Simulation summary

At the MACE-MPA-0+D3(BJ) (machine-learned potential) level, AlGaB2N2As2 (No. 25) (remark: doubtful: it relaxed to a cell whose proportions differ from the given one's by over 8%) shows a volume of 14.1 Å³ per atom.

At the PBE level, the point defect V_Fe^× in Fe2O3 (No. 167) (Fe-rich limit, 40-atom supercell) (remark: doubtful) shows a formation energy of 1.18 eV.

According to SevenNet-0 (machine-learned potential), the point defect C_N in InN (1 of 18 replaced) has a substitution energy of 2.27 eV.

At the MACE-MPA-0 (machine-learned potential) level, a neutral B interstitial in HfNbCN (R3m) (28-atom cell, from the pure elements) shows a formation energy of 2.73 eV.

According to PET-MAD-S 1.6+D3(BJ) (machine-learned potential), rhombohedral SbI3 (No. 148) has a formation energy of -0.65 eV per atom. When it is measured, the formation enthalpy is -23 kcal/mol (BiI3 type, 298 K).

At the HSE06 level, ordered Mg0.8Cd0.2S (No. 119) shows a calculated smallest direct gap of 3.826 eV.

At the PBEsol level, the point defect H_i^× in tetragonal spinel Mn3O4 (calculated in a cell of 28 atoms) shows a largest shift of a host atom of 0.317 Å.

At the PBE+D3(BJ) level, arsenolamprite (As) shows a volume of 21.7 Å³ per atom. As measured, it has a volume of 22.13 Å³/atom (diffraction).

At the PBE level, a (11-20)-oriented In2AlAs3 surface (No. 156) (4.3-Å-thick slab) shows an ionization potential of 5.29 eV.

At the LDA level, the point defect As_P (site 4 of 5) in ordered Ga0.8Al0.2P (No. 8) (1 of 15 replaced) shows a substitution energy of 0.32 eV.

At the LDA level, the point defect V_Zr^× in ZrTe2 (No. 164) (calculated in a cell of 27 atoms) shows a density of states within about 0.4 eV of the Fermi level of 0.369 states/eV per atom.

According to r2SCAN+D3(BJ), the point defect As_S (site 5 of 8) in NbWMo2S8 (No. 1) (1 of 24 replaced) (remark: doubtful) has a density of states within about 0.4 eV of the Fermi level of 0.286 states/eV per atom.

According to PBEsol, BiSbSe3 (No. 9) has a formation energy of -0.23 eV per atom.

At the PBE level, the (100) surface of In2GaAs2Sb (Imm2) (8.8 Å film) shows a mean distance to the nearest neighbour of 2.585 Å, a distance between the film's outermost nuclei of 7.326 Å and a shortest distance between two atoms of 2.469 Å.

At the revPBE level, spinel Zr3N4 shows a formation energy of -1.64 eV per atom.

At the PBE level, PbSn4Se5 (No. 139) shows a bulk modulus of 48 GPa.

At the PBEsol level, Bi3SbSe2Te4 (No. 8) (remark: without LO-TO splitting) shows a highest zone-center phonon frequency of 162 cm⁻¹.

At the PBE+D3(BJ) level, BiSb3Se2Te4 (No. 8) shows a lattice constant a of 7.305 Å, a lattice constant b of 4.218 Å and a lattice constant c of 19.70 Å.

At the vdW-DF2 level, the point defect V_Ga^× in a sheet of GaS (calculated in a cell of 36 atoms) (remark: doubtful) shows a work function of 6.48 eV.

At the PBEsol level, a (111)-oriented IrSi2 surface (No. 225) (9.8-Å-thick slab) shows a density of states within about 0.2 eV of the Fermi level of 0.599 states/eV per atom.

According to PBE, a (111)-oriented W surface (10.1-Å-thick slab) has a surface energy of 3.54 J/m². Experimentally, W (Im-3m) has a mean surface energy of 2.9 J/m² (crystal-vapour).

According to PW91, Mn2NiAg (No. 123) has a calculated band gap of 0.00 eV.

According to LDA, Hf3Rh3Si2Ge (P-6) has a density of states within about 0.4 eV of the Fermi level of 0.586 states/eV per atom.

According to PET-OMAD-S (machine-learned potential), In2GaAlSb4 (No. 8) has a volume of 31.7 Å³ per atom.

At the LDA level, the (110) surface of NaLiSe (F-43m) (13.8 Å film) (remark: doubtful: it includes the strain energy of another functional's geometry) shows a surface energy of 0.48 J/m².

According to PBE+D3(BJ), the point defect S_N (site 7 of 8) in ordered Ge1.5Si1.5N4 (No. 6) (1 of 16 replaced) (remark: doubtful: it includes the strain energy of another functional's geometry) has a substitution energy of 3.31 eV.

According to PBE, ordered Hf0.5Ti0.5O2 (No. 119) has a mean electronic relative permittivity of 5.388, a long-wavelength refractive index (mean over directions) of 2.321 and a birefringence (extraordinary less ordinary index) of -0.146. Measurements on Hf0.5Ti0.5O2 (orthorhombic, Pbcn) find a refractive index of 2.2 (film, at 550 nm, annealed, XPS Hf:Ti 0.38:0.62).

At the PBEsol level, the point defect Sb_i^× in CuPt-ordered GaAs0.5Sb0.5 (calculated in a cell of 28 atoms) shows a largest shift of a host atom of 1.435 Å.

At the MACE-MPA-0 (machine-learned potential) level, a (010)-oriented ZrS2 surface (No. 14) (12.7-Å-thick slab) shows a surface energy of 0.82 J/m².

According to r2SCAN, the point defect Mg_Al (site 1 of 3) in ordered Ga0.25Al0.75N (No. 6) (1 of 12 replaced) has a substitution energy of 3.55 eV.

At the SCAN level, a 2D slab of ordered Al0.75Ga0.25Te (remark: doubtful: it includes the strain energy of another functional's geometry) shows a formation energy of -0.34 eV per atom.

At the PBE level, the point defect Y_Sr in SrIn2 (No. 63) (1 of 8 replaced) shows a lattice constant a of 5.074 Å, a lattice constant b of 8.801 Å, a lattice constant c of 8.023 Å, a mean distance from the doped site to its 14 nearest neighbours of 3.592 Å and a change in volume per atom of -1.883 %.